* InTaF8 in P-1, triclinic: r2SCAN+rVV10 volume 15.2 Å³/atom
* YFeIr in P4122, tetragonal: r²SCAN volume 17.3 Å³/atom
* LiGdHfO4 in Pnma, orthorhombic: r2SCAN+rVV10 volume 11.9 Å³/atom
* RhPdGe in Pnma, orthorhombic, nonmagnetic calculation: r²SCAN volume 14.4 Å³/atom
* Ta3Bi5 in P21/m: r2SCAN+rVV10 volume 28.6 Å³/atom
* CuCd4O5 in C2/m, monoclinic: r2SCAN+U volume 12.4 Å³/atom
* Mn5CP2 in Cmcm, orthorhombic: r2SCAN+rVV10 volume 12.9 Å³/atom
* Ge2WO5 in Immm: r²SCAN volume 18.1 Å³/atom
* Zr5C4Sb in P63/mmc, hexagonal: r²SCAN volume 15.0 Å³/atom
* MnCoGe2 in Pmn21, orthorhombic: r²SCAN volume 15.5 Å³/atom
* SiB20P20 in I-4m2, tetragonal: r²SCAN volume 11.8 Å³/atom
* Co11Pt4Ge in I4/mmm, tetragonal: r²SCAN volume 12.3 Å³/atom
* Mg3B2N4 in Pnna, orthorhombic: r²SCAN volume 14.4 Å³/atom
* Nb4Mn6CoSi in P-3m1, trigonal: GGA-PBEsol volume 12.7 Å³/atom
* ThSn2O4 in I4/mmm, tetragonal: r2SCAN+rVV10 volume 16.4 Å³/atom
* Ge2SiP4 in P2/m, monoclinic: r2SCAN+rVV10 volume 22.4 Å³/atom
* manganese trifluoride in P212121, orthorhombic: r2SCAN+U volume 12.5 Å³/atom [measured: MnF3 (C2/c): volume 12.55 Å³/atom (diffraction)]
* Ni4Pd11ZnSe2 in P4/mmm, tetragonal: r²SCAN volume 14.7 Å³/atom
* SbSiSe4 in C2/c: r2SCAN+rVV10 volume 29.6 Å³/atom
* CrC3O6 in R-3, rhombohedral: r2SCAN+U+rVV10 volume 15.0 Å³/atom
* Fe2HfSe4 in P4122, tetragonal: r2SCAN+rVV10 volume 22.2 Å³/atom
* Mg2Ti3 in I4/mmm, tetragonal: r²SCAN volume 19.1 Å³/atom
* Pd3AgGe in P21/c, monoclinic: r²SCAN volume 15.7 Å³/atom
* Ba6Bi2O11 in Cm, monoclinic, nonmagnetic calculation: r²SCAN volume 19.6 Å³/atom
* Ti2Zn3Si in P63/mmc, hexagonal: r²SCAN volume 14.5 Å³/atom
* Cu3VO5 in C2/m, monoclinic: r2SCAN+U volume 12.4 Å³/atom
* Cu2MnTiO6 in P2/m, monoclinic: r2SCAN+U volume 10.2 Å³/atom
* MnCrOF2 in P-1: r2SCAN+U volume 13.4 Å³/atom
* Zn3CoTe5 in P63/mmc, hexagonal: r2SCAN+rVV10 volume 26.4 Å³/atom
* GeS3 in C2/m, monoclinic: r2SCAN+rVV10 volume 25.8 Å³/atom
* NdS2 in P21/c: r2SCAN+rVV10 volume 21.9 Å³/atom [measured: NdS2 (P4/nmm): volume 21.65 Å³/atom (diffraction)]
* Sn2Sb2O5 in C2221, orthorhombic: r2SCAN+rVV10 volume 15.9 Å³/atom